DFT results

orthorhombic Mg4SSeTe2 (space group Amm2) by r2SCAN50 → cell volume per atom 28.0 Å3/atom
TiPtAl (space group P63/mmc) by EAM (force field) → cell volume per atom 16.5 Å3/atom
orthorhombic AlAsGa3Sb3 (space group Pmm2), biaxially strained by -2.4% in the (100) plane by GGA-PBEsol → cell volume per atom 26.2 Å3/atom
tetragonal CuHfNbTi (space group P4mm) by r²SCAN → cell volume per atom 17.1 Å3/atom
cubic Fe5Zr (space group F-43m) by r2SCAN+rVV10 → cell volume per atom 13.4 Å3/atom
orthorhombic CHf2N3V2 (space group Pmm2) by PET-OMat-S (machine-learned potential) → cell volume per atom 10.5 Å3/atom
Heusler Co2GaMn by GGA-PBEsol → cell volume per atom 11.2 Å3/atom
tetragonal CaCl4Zn (space group I4_1/a) by r2SCAN+D3(BJ)-ATM → cell volume per atom 23.0 Å3/atom
rhombohedral C2V2W (space group R-3m) by SevenNet-0 (machine-learned potential) → cell volume per atom 10.9 Å3/atom
orthorhombic O2Pb (space group Pnnm) by DFT-LDA → cell volume per atom 13.7 Å3/atom [expt.: O2Pb (P42/mnm): volume = 13.88 Å³/atom (diffraction)]
trigonal Ag2FO2Rh (space group P-3m1) by r2SCAN+D3(BJ) → cell volume per atom 12.4 Å3/atom
rhombohedral AgBa2Cu (space group R3m), biaxially strained by -3% in the (11-20) plane by MACE-MPA-0 (machine-learned potential) → cell volume per atom 38.9 Å3/atom
rhombohedral Au4Mo (space group R-3m) by GGA-PBEsol → cell volume per atom 16.6 Å3/atom
B20 AlPt (space group P2_13), biaxially strained by -0.8% in the (111) plane by HSE → cell volume per atom 14.3 Å3/atom
tetragonal NbNi2Zn (space group P4/mmm) by SCAN → cell volume per atom 12.7 Å3/atom
trigonal MgS2Zn (space group P3m1), P = 4 GPa by mBEEF → cell volume per atom 20.3 Å3/atom